PBEsol gives tetragonal BaPbHf$_{2}$O$_{6}$ [P4/mmm, No. 123] a lattice constant a of 4.132 Å, a lattice constant c of 8.259 Å, a density of 9.392 g/cm³, a mean distance to the nearest neighbour of 2.231 Å, a shortest distance from Pb to its first shell of neighbours of 2.911 Å and a longest distance from Pb to its first shell of neighbours of 2.922 Å.

r2SCAN predicts that orthorhombic Ti$_{4}$TaCN$_{4}$ [Imm2, No. 44] (remark: doubtful: it includes the strain energy of another functional's geometry) has a formation energy of -1.63 eV per atom.

rigid-ion Morse (force field) gives monoclinic ScAlO$_{3}$ [C2/m, No. 12] a volume of 10.9 Å³ per atom. In experiments on ScAlO3 (Pnma), the volume is 9.30 Å³/atom (283 K, diffraction).

RPBE gives cobalt blue (CoAl$_{2}$O$_{4}$) (remark: not the ground state) a largest spin moment on one atom of 2.556 μB. Measurements on it find an ordered moment of 1.9 μB (spinel, for Co, collinear, along [001]).

LDA gives NaF [Pm-3m] a mean electron effective mass of 0.52 electron masses.

MS2 predicts that tetragonal MoHfCN [P4/mmm, No. 123] has a density of states within about 0.2 eV of the Fermi level of 0.606 states/eV per atom and a mean Fermi velocity of 5.162 10⁵ m/s.

PBE gives simple cubic Ge a volume of 19.8 Å³ per atom. In the lab, Ge (Fd-3m) shows a volume of 22.63 Å³/atom (diffraction).

r2SCAN predicts that tetragonal PbSi$_{9}$ [I$\bar{4}$m2, No. 119] has a calculated band gap of 0.18 eV.

r2SCAN gives rhombohedral BAlAsSb [R3m, No. 160] a hole mass (harmonic mean over directions) of 0.219 m_e.

revPBE gives rhombohedral PdAu [R$\bar{3}$m, No. 166] a mean Fermi velocity of 5.163 10⁵ m/s.

PBE+U predicts that orthorhombic AgNiHfO$_{4}$ [Imma, No. 74] has a net magnetic moment of 0.14 μB per atom.

WC gives B1 ScN a bulk modulus of 214 GPa. Experiment gives ScN (Fm-3m) a bulk modulus of 221 GPa (powder, synchrotron XRD in a diamond anvil cell to 53.9 GPa).

PET-OMat-S (machine-learned potential) predicts that rock-salt HgS [Fm$\bar{3}$m, No. 225] (at a pressure of 4 GPa) has a volume of 20.6 Å³ per atom. Measurements on HgS (F-43m) at ambient pressure find a volume of 25.05 Å³/atom (diffraction).

SevenNet-0 (machine-learned potential) gives rhombohedral CsKH$_{6}$GeO$_{6}$ [R3, No. 146] a bulk modulus of 24 GPa.

PBEsol gives monoclinic ordered Sn$_{0.25}$Si$_{0.75}$O$_{2}$ [C2, No. 5] (in the GeSi$_{3}$O$_{8}$ lattice) (remark: doubtful) a hole mass (harmonic mean over directions) of 3.711 m_e.

PBE predicts that tetragonal ScZnTlC$_{2}$ [P$\bar{4}$m2, No. 115] (at a pressure of 20 GPa) (remark: doubtful) has a density of states within about 0.2 eV of the Fermi level of 0.071 states/eV per atom.

HSE06@PBE gives a two-dimensional (2D) nanosheet of SnBiSbTe$_{4}$ (isotropic in-plane strain of -1%) an ionization potential of 4.78 eV.

PBEsol predicts that a two-dimensional (2D) nanosheet of GaS has an ionization potential of 6.28 eV.

PBE0 gives trigonal Mg$_{3}$P$_{2}$ [P$\bar{3}$m1, No. 164] a calculated band gap of 2.53 eV. In the lab, Mg3P2 (Ia-3) shows a band gap of 1.6 eV (approximate value).

PBE gives BiGeSbTe4 [P2, monoclinic] ((001)-plane biaxial strain: -1.2%) a volume of 33.5 Å³ per atom.

PBEsol predicts that Sc2InAlN4 [P3m1] has a lowest optical phonon at the zone centre (negative if imaginary) of 83.70 cm⁻¹ and a mean electronic relative permittivity of 6.453.

PET-MAD-S 1.6 (machine-learned potential) predicts that orthorhombic PtAg$_{2}$H$_{2}$ [Immm, No. 71] ([010] axis strained uniaxially by +0.75%) has an energy relative to the unstrained cell of 0.100 meV/atom and a uniaxial stress, positive in tension of 0.362 GPa.

PBE predicts that hexagonal YGaO$_{3}$ [P6$_{3}$/mmc, No. 194] (at a pressure of 3 GPa) has a calculated band gap of 2.83 eV.

PBEsol gives orthorhombic FeCo$_{2}$Sn$_{3}$ [Cmmm, No. 65] a lattice constant a of 5.253 Å, a lattice constant b of 8.964 Å, a lattice constant c of 4.232 Å, a density of 8.830 g/cm³, a mean distance to the nearest neighbour of 2.597 Å and a shortest distance from Fe to its first shell of neighbours of 2.597 Å.

r2SCAN gives BiSbTe4 [C2/m] (remark: doubtful: it includes the strain energy of another functional's geometry) a formation energy of -0.05 eV per atom.

HSE06@PBE gives 4H-SiC (+3% biaxial strain parallel to (0001)) a calculated smallest direct gap of 4.258 eV. Measurements on unstrained SiC (cubic, F-43m) find a smallest direct gap of 6.0 eV (300 K).

LDA predicts that Ti3Hf2C2N3 [Imm2] (+2% biaxial strain in the (001) plane) has a calculated band gap of 0.00 eV.

PBEsol gives rhombohedral Mg$_{2}$LaSbO$_{6}$ [R$\bar{3}$, No. 148] a lowest optical phonon at the zone centre (negative if imaginary) of 95.50 cm⁻¹, a mean electronic relative permittivity of 3.835, a long-wavelength refractive index (mean over directions) of 1.958 and a birefringence (extraordinary less ordinary index) of 0.002.

PBEsol predicts that CuPt-ordered In$_{0.5}$Ga$_{0.5}$P [R3m, No. 160] has a lattice constant a of 3.998 Å, a lattice constant c of 19.68 Å, a density of 4.507 g/cm³, a mean distance to the nearest neighbour of 2.402 Å, a shortest distance from Ga to its first shell of neighbours of 2.347 Å and a longest distance from Ga to its first shell of neighbours of 2.420 Å.

PET-OMat-S (machine-learned potential) predicts that hexagonal W$_{2}$V$_{5}$N$_{7}$ [P$\bar{6}$m2, No. 187] has a volume of 9.2 Å³ per atom.

PBEsol gives monoclinic Ta$_{3}$VO$_{10}$ [Pm, No. 6] (+1.5% biaxial strain parallel to (001)) (remark: doubtful) a mean electron effective mass of 3.36 electron masses.

PBEsol gives Sn2P [I41/amd] a formation energy of 0.00 eV per atom.